First-principles data

1. B2 RuTi (space group Pm-3m), Zn substituting for Ti, 25% Zn: DFT (r2SCAN) lattice constant a 3.045 Å, mean distance from the doped site to its 8 nearest neighbours 2.637 Å, change in volume per atom -2.381 %
2. hexagonal YLiSi (space group P-62m): DFT (PBEsol) lattice constant a 6.938 Å, lattice constant c 4.206 Å, density 3.521 g/cm³, mean distance to the nearest neighbour 2.767 Å, shortest distance between two atoms 2.649 Å [expt.: a = 7.023, c = 4.212 Å (Fe2P type)]
3. Ge5SiN8 (space group Pm), Al substituting for Ge (site 1 of 5), 1 in 10: DFT (PBE) lattice constant a 8.072 Å, lattice constant b 3.071 Å, lattice constant c 8.053 Å, mean distance from the doped site to its 4 nearest neighbours 1.864 Å, change in volume per atom 0.305 %
4. half-Heusler LaPtBi (space group F-43m): DFT (PBE) lattice constant a 6.972 Å, density 10.64 g/cm³, mean distance to the nearest neighbour 3.019 Å, mean distance from La to its 4 nearest neighbours 3.019 Å [expt.: a = 6.867 Å]
5. triclinic Ge2Sb4SeTe7 (space group P1), Cd_{Sb} (site 3 of 4), substitution level 1/8: r²SCAN+rVV10 lattice constant a 4.187 Å, lattice constant b 7.258 Å, lattice constant c 14.07 Å, mean distance from the doped site to its 6 nearest neighbours 3.005 Å, change in volume per atom -1.492 %
6. cubic Li2CdSn (space group Fm-3m): DFT (PBEsol) lattice constant a 6.620 Å, density 5.610 g/cm³, mean distance to the nearest neighbour 2.866 Å, mean distance from Sn to its 8 nearest neighbours 2.866 Å
7. orthorhombic MoNi3 (space group Pmmn): DFT (PBEsol) lattice constant a 4.179 Å, lattice constant b 4.964 Å, lattice constant c 4.405 Å, density 9.886 g/cm³, mean distance to the nearest neighbour 2.475 Å, shortest distance between two atoms 2.468 Å [expt.: a = 4.228, b = 5.064, c = 4.448 Å (diffraction, on the paper's own axes)]
8. tetragonal CaPd2Si2 (space group I4/mmm): DFT (r2SCAN) lattice constant a 4.195 Å, lattice constant c 9.892 Å [expt.: a = 4.22, c = 9.77 Å]
9. trigonal Ga4Se3S (space group P3m1), Si_{Ga} (site 3 of 4), 25% Si substitution: r²SCAN+D3(BJ) (remark: doubtful) lattice constant a 3.753 Å, lattice constant c 15.54 Å, mean distance from the doped site to its 4 nearest neighbours 2.377 Å, change in volume per atom -0.174 %
10. monoclinic WMoTe4 (space group Cm): r²SCAN+rVV10 lattice constant a 14.40 Å, lattice constant b 3.546 Å, lattice constant c 6.141 Å
11. tetragonal CdCuF4 (space group I4/mcm): DFT (PBE) lattice constant a 5.449 Å, lattice constant c 10.42 Å, density 5.410 g/cm³, mean distance to the nearest neighbour 1.997 Å, mean distance from Cd to its 8 nearest neighbours 2.370 Å [expt.: a = 5.328, c = 10.32 Å (293 K, diffraction)]
12. trigonal In5GaN6 (space group P3m1), O_{N} (site 6 of 6), 5.56% O substitution: DFT (PBE) lattice constant a 3.529 Å, lattice constant c 17.22 Å, mean distance from the doped site to its 4 nearest neighbours 2.244 Å, change in volume per atom 0.642 %
13. orthorhombic Pb2SnSeTe2 (space group Imm2): DFT (r2SCAN) lattice constant a 4.490 Å, lattice constant b 6.369 Å, lattice constant c 13.62 Å, density 7.398 g/cm³, mean distance to the nearest neighbour 3.081 Å, shortest distance between two atoms 3.009 Å
14. HfSnS3Se (space group P3m1), Nb substituting for Hf, 1 in 4: PBE+D3(BJ) lattice constant a 3.627 Å, lattice constant c 11.66 Å, mean distance from the doped site to its 6 nearest neighbours 2.561 Å, change in volume per atom -2.230 %
15. hcp Co (space group P63/mmc): DFT (PBEsol) lattice constant a 2.455 Å, lattice constant c 3.971 Å, density 9.442 g/cm³, mean distance to the nearest neighbour 2.440 Å, mean distance from Co to its 12 nearest neighbours 2.447 Å [expt.: a = 2.51, c = 4.068 Å (hcp, 298 K), density = 8.9 g/cm³ (hexagonal, 298 K)]
16. rhombohedral YScIn2N4 (space group R-3m): DFT (PBE) lattice constant a 3.366 Å, lattice constant c 31.95 Å